DFT results

Compound	Symmetry	System	experiment	Method	Remark	Computed band-gap energy [eV]
Bi2O2Te	I4/mmm, tetragonal	-	-	DFT-PBE	-	0.00
WMo2N3	Cm, monoclinic	-	-	DFT-PBEsol	-	0.00
AsSbSTe2	-	2D sheet, biaxial in-plane strain ε = +0.8%	-	HSE06+D3(BJ)	-	1.25
NaLaHfSnO6	I-4, tetragonal	uniaxially strained by +0.8% along [110]	-	DFT-r2SCAN	-	4.78
ordered Mg0.5Zn0.5F2	I4_1/amd, tetragonal	-	-	HSE06@PBE	-	6.57
LuCoGa5	P4/mmm, tetragonal	uniaxially strained by -1% along [001]	unstrained LuCoGa5 (P4/mmm): band gap = 0 eV (a metal, no gap)	DFT-PBEsol	-	0.00
ordered BiTe0.5Se0.5	P3m1, trigonal	+2.25% (0001) biaxial strain	-	DFT-HSE06	doubtful: the gap is so narrow that the bands may be crossed or inverted	0.11
Pb2TeO5	C2/m, monoclinic	-	-	PW91	-	1.56
rock-salt CdS	-	-	CdS (P63mc): band gap = 2.42 eV	PBE0	-	1.70
MgZnO2	P3m1	at 10 GPa	Mg0.5Zn0.5O (alloy): band gap = 4.5 eV (film, metastable solid solution)	revPBE	-	1.87
zinc-blende CdTe	F-43m, cubic	+1% strain along the [111] axis, no transverse cell relaxation	unstrained CdTe (β, F-43m): band gap = 1.44 eV (300 K)	DFT-HSE06	-	1.35
rutile (TiO2)	-	shear strain of +1.8% between the [110] and [001] directions	unstrained TiO2 (rutile, P42/mnm): band gap = 3.05 eV (approximate)	DFT-r2SCAN	-	2.18
rhombohedral AgTaO3	R3c, rhombohedral	-	-	HSE06@PBE	-	3.88
SnSi3CGe3	Cm	-	-	HSE06@PBE	doubtful: the step to a band edge, which was taken from another method's bands, may not hold here	0.44
TiNbAlC	P-6m2, hexagonal	+1.6% (0001) biaxial strain	-	WC	-	0.00
NaAsTe2	P4/mbm, tetragonal	-	-	DFT-PBEsol	-	0.00
rock-salt CsCl	Fm-3m, cubic	-	CsCl (Pm-3m): band gap = 8.3 eV	GW (G0W0 from PBE)	-	7.55
hcp Al	-	-	Al (phase not stated): band gap = 0 eV (a metal, no gap)	SCAN	-	0.00
AgSbF2Br2	Pmn2_1, orthorhombic	-	-	HSEsol	-	3.05
zinc-blende GaAs	F-43m	-0.75% biaxial strain in the (110) plane	unstrained GaAs (zincblende, F-43m): band gap = 1.43 eV	GW (G0W0 from PBE)	-	1.01
RhAl3	Pm-3m, cubic	uniaxially strained by +2% along [111]	-	revTPSS	-	0.00
CaNa2ZrS4	Pc	on the lattice of CaCu2ZrS4	-	DFT-PBE	-	1.38
ScGaAlN3	I4mm, tetragonal	-3% (001) biaxial strain	-	GW (G0W0 from PBE)	-	1.75
ordered TiSnS0.5Se3.5	-	2D sheet, keeping the Zr2Sn2SSe7 lattice	-	DFT-r2SCAN	-	0.00
K2Zn3P2Br2	Ima2	+4.5% shear strain between [001] and [100]	-	HSE06@PBE	-	2.96
ZrSnS4	P-3m1, trigonal	-	-	r²SCAN+D3(BJ)	-	1.24
ordered Hf0.5Ti0.5WO4	Pmmm, orthorhombic	biaxially strained by -2.4% in the (010) plane, cell otherwise fixed	-	LAK	-	0.00
TiSn3S8	R-3m, rhombohedral	-	-	DFT-PBEsol	-	0.43
WSe2	-	2D sheet	-	PBE0@PBE	-	2.68
Li8SnO6	P63cm	-	-	DFT-HSE06	-	4.24
Zn3Pt3Si2	Pmmm, orthorhombic	-	-	DFT-PBEsol	-	0.00
SnC	P63mc	-	-	GW (G0W0 from PBEsol)	-	1.41